Computed values

When hafnium germanate in Pmmn, #59 is calculated with PBE (remark: doubtful), the mean atomic volume is 12 Å3/atom. In experiments on HfGeO4 (I41/a), the volume is 10.34 Å³/atom (diffraction). When Sc₄GeO₈ in C2/m, #12 (constrained to the Ga₄GeO₈ lattice) is calculated with PBEsol, the hole effective mass m_h* harmonically averaged over directions is 1.905 mₑ. When cadmium zinc telluride (Cd₂ZnTe₃) in Imm2, #44 is calculated with PBEsol, the hole effective mass m_h* harmonically averaged over directions is 0.161 mₑ. When Cd3S2Te in P3m1 (-3% biaxial strain in the (0001) plane, other dimensions held) is calculated with LDA, the average distance from each atom to its closest neighbor is 2.499 Å, the shortest Te–neighbor distance in the first coordination shell is 2.680 Å and the distance from tellurium to the furthest atom in its first coordination sphere is 2.721 Å. When LaZrNO₂ in Pmma, #51 (pressure: 2.5 GPa) is calculated with PBEsol (remark: doubtful), the hole effective mass m_h* harmonically averaged over directions is 0.596 mₑ. We ran PBEsol on orthorhombic perovskite calcium titanate (biaxially strained by +2% in the (001) plane) and found that its effective mass of electrons is 0.69 mₑ. When sodium tantalum niobium oxide (Na₂TaNbO₆) in P4/mmm, #123 is calculated with PBEsol (remark: without LO-TO splitting), the highest Γ-point phonon frequency is 882 cm⁻¹. When Na3Li2Cl5 in C2/m is calculated with PBE, the elastic-constant Debye temperature T_D is 324.4 K. We ran MACE-MPA-0 (machine-learned potential) on B4Si in R-3m and found that its E_f is 0.2 eV atom⁻¹. As measured, B4Si (R-3m) has a formation enthalpy of -86.56 kJ/mol, or -0.1794 eV/atom (298 K). When ordered Mg₀.₅Hg₀.₅O in P3m1, #156 is calculated with LDA, the mean atomic volume is 14 Å3/atom. We ran PBE+D3(BJ) on tungsten molybdenum sulfide (W₂MoS₆) in Cm, #8 (remark: doubtful: the k-points may have missed a band edge, or a crossing of bands) and found that its effective mass of electrons is 0.58 mₑ. We ran PBEsol on TiTaC in P3m1 and found that its theoretical electronic band gap is 0.0 eV. When RuPBr in P6̄m2, #187 is calculated with LDA (remark: doubtful), the mean atomic volume is 18 Å3/atom. We ran MACE-MPA-0 (machine-learned potential) on Ti₄Ru₅Ni intermetallic in P4/mmm, #123 and found that its polycrystalline shear modulus in the Voigt-Reuss-Hill approximation is 92.08 GPa, its polycrystalline Young's modulus (Hill) is 242.3 GPa, its elastic stiffness constant C11 is 358.6 GPa, its elastic stiffness constant C12 is 158.4 GPa, its elastic stiffness constant C13 is 150.2 GPa and its elastic stiffness constant C33 is 336.7 GPa. We ran PBE+D3 on Li₃Ga intermetallic in Fm3̄m, #225 and found that its DOS within ~0.2 eV of E_F is 0.376 states/eV per atom and its average electron speed at the Fermi level is 8.436 10⁵ m/s. When lead cadmium sulfide (Pb₃CdS₄) in Pmmm, #47 (biaxially strained by +1% in the (001) plane) is calculated with PBE, the mean atomic volume is 26 Å3/atom. We ran PBEsol on indium gallium aluminum nitride (In₂GaAlN₄) in P3m1, #156 ((0001)-plane biaxial strain: +1.6%, cell clamped out of plane) and found that its hole effective mass m_h* harmonically averaged over directions is 0.245 mₑ, its elastic strain energy is 7.087 meV atom⁻¹ and its average in-plane normal stress (+ tensile, − compressive) is 5.428 GPa. We ran PBEsol on niobium molybdenum arsenide (NbMoAs₂) in Pmm2, #25 and found that its unit cell dimension a is 3.348 Å, its unit cell dimension b is 3.388 Å, its unit-cell edge length c is 5.803 Å, its D_calc is 8.543 g/cm3, its average distance from each atom to its closest neighbor is 2.564 Å and its shortest Mo–neighbor distance in the first coordination shell is 2.558 Å. When cadmium manganese telluride (CdMnTe₂) in Cm, #8 is calculated with PBE, the maximum spin magnetic moment on a single atom is 4.152 Bohr magnetons. We ran LDA on ordered Ta₀.₅Nb₀.₅N in Pmm2, #25 and found that its elastic-constant Debye temperature T_D is 688.2 K. We ran r2SCAN on Ag2MgHgAs2S6 in P1 and found that its mean atomic volume is 22 Å3/atom. We ran PBEsol on hexagonal close-packed rhenium and found that its mean atomic volume is 15 Å3/atom. Experimentally, it has a volume of 14.71 Å³/atom (diffraction). When ordered NiGe₀.₂₅Si₀.₇₅ in R3, #146 (biaxially strained by -1% in the (0001) plane) is calculated with LDA, the DOS within ~0.2 eV of E_F is 0.330 states/eV per atom, the elastic strain energy is 1.913 meV atom⁻¹ and the average in-plane normal stress (+ tensile, − compressive) is -2.752 GPa. We ran PBEsol on PbSi5C3Ge3 in P3m1 (+1.5% uniaxial strain along [1-100]) and found that its mean atomic volume is 17 Å3/atom.